Calculated properties

1. LaTiAlGe2 (I-4m2), neutral titanium-on-aluminum antisite defect, periodic cell with 25 atoms: r²SCAN density of states within about 0.4 eV of the Fermi level 0.695 states/eV per atom
2. Ba2Cu3BiO6 (P4/mmm), (101) face, 3.7 Å thick film: r²SCAN work function 3.9 eV
3. K2IrBr6 (C2/m), (001) face, 5.9 Å thick film: r²SCAN work function 6.0 eV
4. Mg2SiO4 (Cmc21), Mo substituting for Si, 1 in 6: r²SCAN+D3(BJ)-ATM theoretical gap between filled and empty levels 0.603 eV
5. Mg2ZnIn8 (P4/mmm): GGA-PBEsol density of states within about 0.4 eV of the Fermi level 0.439 states/eV per atom
6. SnTe2 (P42/nmc): LDA (remark: doubtful: it relaxed to a cell whose proportions differ from the given one's by over 8%) volume 34 Å³ per atom
7. Sr2ZnAsBi (P21/m), neutral zinc-on-bismuth antisite defect, 30-atom supercell, referenced to the pure elements: MACE-MPA-0 (machine-learned potential) formation energy 1.7 eV
8. NiTi (P31m): GGA-PBEsol theoretical band gap 0.0 eV; vs lab value: NiTi (austenite, Pm-3m): band gap 0 eV (metallic, no gap)
9. Ta2VRh (P42/mmc), titanium replacing tantalum, 1 out of 16: r²SCAN density of states within about 0.4 eV of the Fermi level 0.774 states/eV per atom
10. Zr8Sn (I4/mmm), (110) face, 6.8 Å thick film: HISS theoretical band gap 0.0 eV
11. SnGe11Si4 (P1), neutral germanium vacancy (site 11 of 11), 32-atom supercell, referenced to the pure elements: WC (remark: doubtful: it includes the strain energy of another functional's geometry) formation energy 2.4 eV
12. Ru10CuRh5Pt4 (Cm), middle pair: HISS density of states within about 0.4 eV of the Fermi level 0.810 states/eV per atom
13. InCdTiCl6 (P312): HSE06 theoretical gap between filled and empty levels 2.550 eV, largest spin moment on one atom 0.884 μB
14. Ni3Fe (P4/nmm), (100) face, 6.1 Å thick film: HSE06 (remark: doubtful: it includes the strain energy of another functional's geometry) surface energy 1.7 J/m²
15. SrNb6Sn6 (P6/mmm), neutral Nb-on-Sn antisite (site 3 of 3), 26-atom cell, from the pure elements: r²SCAN formation energy 2.1 eV
16. double perovskite Sr2AlTaO6, gallium replacing aluminum, 1 out of 4: PET-OMat-S (machine-learned potential) substitution energy 3.3 eV
17. MgCo6P4 (P-6m2), chlorine replacing phosphorus (9-fold site), 1 out of 12: PET-OMAD-S (machine-learned potential) substitution energy 4.5 eV
18. B4As3P (P63mc): GFN1-xTB (tight binding) highest zone-centre vibration of the computed cell 732.0 cm⁻¹, energy of mixing from BP and BAs in the P63mc structure 5.169 meV/atom
19. Cs3AgF4 (Immm), (100) face, 8.1 Å thick film: r²SCAN electron affinity 0.7 eV
20. Cs2Li3GaO4 (Ibam), nitrogen replacing oxygen, 1 out of 16: HSE06 lattice constant a 5.039 Å, lattice constant b 10.02 Å, lattice constant c 11.92 Å, mean distance from the doped site to its 4 nearest neighbours 2.071 Å, change in volume per atom 0.796 %
21. Ba2TiSnO6 (Fm-3m), neutral barium vacancy, 30-atom supercell, referenced to the pure elements: MACE-MPA-0 (machine-learned potential) formation energy 8.0 eV
22. TaMo3Ge4Si4 (Pm), gallium replacing silicon (next to 3 Ge, 3 Mo, 2 Si and 1 Ta), 25% Ga-doped: optB88-vdW density of states within about 0.4 eV of the Fermi level 0.415 states/eV per atom
23. La6SbTe3S2 (C2/m), (010) face, 13.0 Å thick film: r²SCAN+SOC work function 2.3 eV
24. AlB2P2Sb (P3m1): HSE06 bulk modulus 112 GPa
25. Ca6NbO8 (Fm-3m): r²SCAN density of states within about 0.4 eV of the Fermi level 0.403 states/eV per atom
26. WSTe (Pmma), sheet, 2 layers: HSE12 theoretical smallest direct gap 1.852 eV
27. sodalite-type Ca4Al6O13: r²SCAN lattice constant a 8.795 Å; vs lab value: a = 8.86 Å (diffraction)
28. NiGe (P6/mmm): TASK density of states within about 0.2 eV of the Fermi level 0.570 states/eV per atom
29. Ti6PtNiSi8 (Pm), neutral nickel-on-silicon antisite defect (site 7 of 8), 32-atom supercell, referenced to the pure elements: optB86b-vdW (remark: doubtful: it includes the strain energy of another functional's geometry) formation energy -0.2 eV
30. V8GaC4 (P-1), neutral vanadium vacancy (site 4 of 4), 26-atom supercell, referenced to the pure elements: GGA-PBEsol formation energy 4.1 eV
31. Ba4GaFeSe2 (Pm): GGA-PBEsol volume 35 Å³ per atom
32. NbRuP (Pnma), (001) surface, 3.6 Å film: HSEsol (remark: doubtful: it includes the strain energy of another functional's geometry) surface energy 2.9 J/m²